Calculations on P substituting for Se in MoVS3Se (P3m1) (1 in 4) with vdW-DF2 (remark: doubtful: it includes the strain energy of another functional's geometry) yield a ΔE_sub of 1.20 eV.

With PBE, we obtain for the (10-10) facet of Hf2ZrC3 (P-3m1) (8.6 Å film) a γ_surf of 3.87 J m-2.

With LDA, we obtain for the neutral V_Se defect (next to 1 Ti and 2 Zr) in a sheet of ZrTiSe2Te2 (36-atom cell) (remark: doubtful) a workfunction of 5.13 eV.

Calculations on a neutral Mg-on-Zn antisite (next to 1 S and 3 Se) in Mg2Zn2S3Se (P3m1) (32-atom cell) with HSE06@PBE yield a computed width of the largest electronic gap close to EF of 3.116 eV and a computed E_LUMO − E_HOMO of 3.116 eV.

Calculations on a 2D form of 3R-molybdenum disulfide (R3m) (5 layers) with PBE+D3(BJ) (remark: doubtful) yield an electron affinity χ of 4.18 eV. Experimentally, MoS2 (P63/mmc) has an electron affinity of 4 eV.

Calculations on a (110) film of Au (about 9 Å thick, with Ni for the outermost Au) with PBE yield a workfunction of 4.66 eV.

Calculations on Ru3Cu (P-6m2) with PBEsol yield a near-Fermi-level density of states (DOS, window half-width ≈ 0.4 eV) of 0.742 states/eV per atom.

Calculations on the neutral O_i defect in molybdenum (Im-3m) (54-atom cell) with r2SCAN yield a near-Fermi-level density of states (DOS, window half-width ≈ 0.4 eV) of 0.596 states/eV per atom.

Calculations on CdB4Sn (Pmmm) with PBEsol yield a near-Fermi-level density of states (DOS, window half-width ≈ 0.4 eV) of 0.278 states/eV per atom.

With MACE-MPA-0+D3(BJ) (machine-learned potential), we obtain for YGaO3 (R32) an elastic stiffness coefficient c44 of 59.11 GPa, a highest phonon frequency at q = 0 for the cell used in the calculation of 615.0 1/cm, a polycrystalline Poisson's ratio ν (Hill average) of 0.333, an aggregate compressional wave velocity VP of 6.675 km/s, a polycrystalline transverse sound velocity of 3.339 km/s and a Debye temperature ΘD from the average sound velocity of 483.7 K.

With revPBE, we obtain for Na6SbPS8 (P-4) (remark: doubtful: it includes the strain energy of another functional's geometry) a formation energy per atom of -0.79 eV atom⁻¹.

Calculations on r-boron nitride with rev-vdW-DF2 yield a computed direct gap Eg,dir of 4.670 eV. In experiments on BN (hexagonal layered, P63/mmc), the smallest direct gap is 6.36 eV (film, 300 K, photocurrent excitation spectroscopy).

With PBE+D3(BJ), we obtain for a neutral Ga-on-Se antisite (site 2 of 3) in Ga4TeSe3 (P3m1) (32-atom cell) an avg. 1NN radial relaxation around the defect (+ outward, − inward) of 0.036 Å and a maximum atomic displacement in the host lattice of 0.106 Å.

With PBEsol, we obtain for niobium diboride (Cmmm) a volume per atom of 9.1 Å³/atom.

Calculations on the (11-20) facet of LaAgF4 (R-3m) (4.1 Å film) with PBEsol yield a computed energy gap of 3.71 eV.

With PBEsol, we obtain for the (11-20) facet of In2GaAl2As5 (R3m) (4.1 Å film) an electron affinity χ of 3.72 eV.

Calculations on the neutral V_Ta defect (site 1 of 3) in tantalum carbide (P6_3mc) (36-atom cell) with PBEsol yield an avg. 1NN radial relaxation around the defect (+ outward, − inward) of 0.127 Å and a maximum atomic displacement in the host lattice of 0.145 Å.

With PBE0@PBE, we obtain for the (100) facet of GeSiN2O (P2_1) (19.3 Å film) an ionization potential (IP) of 8.14 eV.

Calculations on a sheet of BiSb3S3Te3 with PBE (remark: doubtful) yield an electron affinity χ of 4.21 eV.

Calculations on ZrTe2 (C2/m) with PBE+D3(BJ) yield a computed energy gap of 0.00 eV.

Calculations on Ag2SbPS6 (Cm) with PET-MAD-S 1.6 (machine-learned potential) yield a formation energy per atom of -0.17 eV atom⁻¹.

With PBE, we obtain for the (11-20) facet of ZrWN2 (P-6m2) (7.3 Å film) a workfunction of 2.86 eV.

Calculations on the neutral Na_i defect in ferroelectric sodium nitrite (32-atom cell, from the pure elements) with PBEsol yield an energy of formation of 0.01 eV.

With HSE06@PBE, we obtain for a 2D form of Ga2TeSe (P3m1) (2 layers) a computed direct gap Eg,dir of 1.672 eV. Experiment gives GaTe0.5Se0.5 (alloy, monoclinic, C2/m) a band gap of 1.8 eV (nanostructure, photoluminescence).

With PBE, we obtain for Mo substituting for Ru in LiBa3Ru2O9 (P63/mmc) (1 in 4) (remark: not the ground state; doubtful) a near-Fermi-level density of states (DOS, window half-width ≈ 0.4 eV) of 0.242 states/eV per atom, a spin polarization near EF of 52.48 %, a net μ_spin per cell of 8 Bohr magnetons and a largest single-site spin moment (m_max) of 1.256 Bohr magnetons.

With LDA, we obtain for the (110) facet of body-centered cubic tantalum (11.6 Å film) (remark: doubtful: it includes the strain energy of another functional's geometry) a γ_surf of 2.66 J m-2. In experiments on Ta (Im-3m), the mean surface energy is 2.5 J/m² (at the melting point).

With PET-OMat-S (machine-learned potential), we obtain for the (11-20) facet of TlIn (R-3m) (5.2 Å film) a γ_surf of 0.34 J m-2.

Calculations on O substituting for N (site 4 of 4) in Mg2GeSiN4 (P21) (1 in 16) with vdW-DF (remark: doubtful: it includes the strain energy of another functional's geometry) yield a ΔE_sub of -0.53 eV.

Calculations on a 2D form of TiSSe (R3m) (2 layers) with PBE+D3(BJ) (remark: doubtful: the smearing may have much effect on the result) yield a computed energy gap of 0.24 eV.

With WC, we obtain for the (11-20) surface of TlYS2 (R-3m) (5.9 Å film) (remark: doubtful: it includes the strain energy of another functional's geometry) a γ_surf of 0.82 J m-2.

Calculations on a sheet of MoSeTe (P21/m) (1 layer) with PBE+D3(BJ) yield a near-Fermi-level density of states (DOS, window half-width ≈ 0.2 eV) of 0.335 states/eV per atom.

Calculations on the Cu_Ni defect in PdNiGeSi (P2_1) (1 in 8) with PBEsol yield a near-Fermi-level density of states (DOS, window half-width ≈ 0.4 eV) of 0.346 states/eV per atom.